DFT results

formula & space group & system & measured & theory & remark & result \\
\hline
InGaF6 & R-3 & (11-20)-oriented surface, d_slab = 12.9 Å & - & PET-MAD-S 1.6 (machine-learned potential) & - & E_surf 0.84 J/m2 \\
TiSe3 & P21/m & - & - & GFN1-xTB (tight binding) & - & computed largest energy gap near the Fermi level 0.300 eV; computed E_gap (HOMO-LUMO) 0.300 eV \\
Sn5As4P & I4/mmm & (1 0 0)-oriented surface, d_slab = 8.0 Å & - & HSE06 & - & computed energy band gap 0.00 eV \\
WMoS3Se & Pmc21 & - & - & r2SCAN-L & - & computed largest energy gap near the Fermi level 0.971 eV; computed E_gap (HOMO-LUMO) 0.971 eV \\
Ga2Al2AsSb3 & Pmm2 & - & - & CAM-B3LYP & - & computed largest energy gap near the Fermi level 3.094 eV; computed E_gap (HOMO-LUMO) 3.094 eV \\
InGa2As3 & C2221 & cadmium on the gallium site (site 1 of 2), sublattice concentration 1/8 & - & HSE06 & - & computed largest energy gap near the Fermi level 0.659 eV; computed E_gap (HOMO-LUMO) 0.000 eV \\
RbCl2 & I4/mmm & (1 0 0)-oriented surface, d_slab = 9.0 Å & - & PBEsol & - & computed E_g^dir 1.879 eV \\
yttrium dicarbide (YC2) & C2/m & neutral missing carbon atom (next to 2 C), 24-atom cell, Y-rich growth conditions & - & r2SCAN & - & ΔE_f 0.81 eV \\
SrPt2GaAl & I-4m2 & iridium on the platinum site, sublattice concentration 1/10 & - & r2SCAN & - & D(E) averaged from about 0.4 eV below to about 0.4 eV above E_F 0.440 states/eV per atom \\
Ca2Mg3La & P4/mmm & - & - & r2SCAN & - & atomic volume 31.5 A^3/atom \\
Fe4Al3B2 & P4/mmm & - & - & HSEsol & - & D(E) averaged from about 0.4 eV below to about 0.4 eV above E_F 0.172 states/eV per atom \\
HfPt3S8 & C2/m & - & - & r2SCAN+D3(BJ) & - & atomic volume 20.2 A^3/atom \\
Zr5Ge4 & P63/mcm & scandium on the zirconium site (8-fold site), sublattice concentration 1/20 & - & HSE06 & - & energy of substitution 0.39 eV \\
lead monoxide (PbO) & P212121 & - & PbO (P4/nmm): volume = 19.65 Å³/atom (30 K, diffraction) & HSE06 & - & atomic volume 20.7 A^3/atom \\
Li2Mn3Te4 & Cm & - & - & rev-vdW-DF2 & - & D(E) averaged from about 0.4 eV below to about 0.4 eV above E_F 0.560 states/eV per atom; electron spin polarization in an energy window around E_F -21.10 %; largest atomic spin magnetic moment 4.122 μB \\
TaCrN & P31m & carbon on the nitrogen site (site 2 of 2), sublattice concentration 1/9 & - & rev-vdW-DF2 & - & D(E) averaged from about 0.4 eV below to about 0.4 eV above E_F 0.710 states/eV per atom \\
AuBiAs & P213 & (0 0 1)-oriented surface, d_slab = 13.1 Å & - & BLYP & doubtful: it includes the strain energy of another functional's geometry & E_surf 0.13 J/m2 \\
Ta3W4Mo & P4/mmm & (1 1 0)-oriented surface, d_slab = 4.5 Å & - & r2SCAN+SOC & - & D(E) averaged from about 0.2 eV below to about 0.2 eV above E_F 1.300 states/eV per atom \\
ZrNbSe2Te2 & P2/m & neutral missing tellurium atom, 24-atom supercell & - & LAK & - & D(E) averaged from about 0.4 eV below to about 0.4 eV above E_F 0.486 states/eV per atom \\
Rb2N3I & P4/mbm & tellurium on the iodine site, sublattice concentration 1/8 & - & r2SCAN & - & total spin moment m_s of the cell 1 μB; largest atomic spin magnetic moment 0.769 μB \\
zirconium ditelluride (ZrTe2) & P63mc & - & - & rev-vdW-DF2 & - & D(E) averaged from about 0.2 eV below to about 0.2 eV above E_F 0.357 states/eV per atom \\
CrIrNi & - & (010) film, about 8 Å thick (on the ordered crystal's own axes), with W for the outermost Cr & - & PBEsol & - & D(E) averaged from about 0.2 eV below to about 0.2 eV above E_F 0.759 states/eV per atom \\
Mg12Zn2InGa3 & P-6 & - & - & HSE06 & - & computed energy band gap 0.00 eV \\
WMn2Si & Cmmm & - & - & PET-OMat-S (machine-learned potential) & - & elastic constant C44 125.3 GPa; VRH Poisson's ratio 0.298; polycrystalline longitudinal elastic wave velocity v_l 6.361 km s⁻¹; transverse elastic wave velocity in the polycrystal 3.413 km s⁻¹; Debye temperature from elastic constants 492.6 K \\
Ta5Nb2N7 & P-6m2 & - & - & PBEsol & - & computed E_gap (HOMO-LUMO) 0.000 eV \\
In2GaAl2Sb5 & I-4m2 & (1 0 0)-oriented surface, d_slab = 6.7 Å & - & PBEsol+D3 & - & VBM depth below vacuum 4.59 eV \\
B-niobia & - & yttrium on the niobium site, 25% Y doping & - & mBEEF & - & total spin moment m_s of the cell 2 μB; largest atomic spin magnetic moment 0.751 μB \\
La2Pt3Sn & P63/mmc & antimony on the tin site, sublattice concentration 1/6 & - & MACE-MPA-0 (machine-learned potential) & - & energy of substitution -0.61 eV \\
LaIBr & P21/m & - & - & HSE06+D3(BJ) & - & D(E) averaged from about 0.4 eV below to about 0.4 eV above E_F 0.478 states/eV per atom \\
BaAgP & P63/mmc & (11-20)-oriented surface, d_slab = 11.1 Å & - & r2SCAN & - & E_surf 0.83 J/m2 \\
Be2SnSiSb4 & I-4 & - & - & r2SCAN & - & elastic constant C44 46.18 GPa; VRH Poisson's ratio 0.224; polycrystalline longitudinal elastic wave velocity v_l 4.592 km s⁻¹; transverse elastic wave velocity in the polycrystal 2.739 km s⁻¹; Debye temperature from elastic constants 302.9 K \\
MgTiIrPt & I-4m2 & (1 0 0)-oriented surface, d_slab = 4.1 Å & - & r2SCAN & - & D(E) averaged from about 0.2 eV below to about 0.2 eV above E_F 0.607 states/eV per atom \\